Simulation summary

Calculations on Hf2N2Se (P63/mmc) with HISS yield a calculated Eg^dir of 3.293 eV.
With HSE06 hybrid DFT, we obtain for Al₂Ga₃P₃As₂ (Imm2) a calculated Eg^dir of 2.021 eV and a harmonic mean of the directional hole effective masses of 0.260 m_e.
With DFT (PBEsol), we obtain for GeSe₂ (C222₁) (constrained to the SiSe₂ lattice) a calculated Eg^dir of 1.137 eV. Experimentally, unstrained GeSe2 (P21/c) has a band gap of 2.5 eV (crystalline).
With r2SCAN meta-GGA, we obtain for MgCd3Zn2O6 (P3m1) a calculated Eg^dir of 0.455 eV.
With HSE06 hybrid DFT, we obtain for MoInO₄F (C2/m) (-1.5% uniaxial deformation along [001]) a calculated Eg^dir of 5.590 eV.
Calculations on RaP₂O₆ (P3̄1m) (constrained to the RaAs₂O₆ lattice) with revPBE0 yield a calculated Eg^dir of 6.257 eV.
Calculations on ZnSe (R3m) with r2SCAN meta-GGA yield a calculated Eg^dir of 1.901 eV. In experiments on ZnSe (F-43m), the band gap is 2.6 eV (0 K).
Calculations on N (C2/c) (+1% uniaxial deformation along [001]) with revPBE0 yield a calculated Eg^dir of 10.54 eV. Experiment gives N2 (Pa-3) an optical gap of 8.5 eV (film, 6 K, VUV absorption).
Calculations on AlGa₂In₃P₆ (C222) (constrained to the In₃Ga₂AlAs₆ lattice) with GW (G₀W₀@r2SCAN) yield a calculated Eg^dir of 1.287 eV.
With M08-HX, we obtain for Cd₃BeS₄ (P4̄3m) a calculated Eg^dir of 4.864 eV.
With HSE06 hybrid DFT, we obtain for CaGa2O4 (Fd-3m) a calculated Eg^dir of 4.588 eV.
Calculations on GeHgSe₂ (R3m) (constrained to the SnHgSe₂ lattice) with rVV10 yield a calculated Eg^dir of 0.568 eV.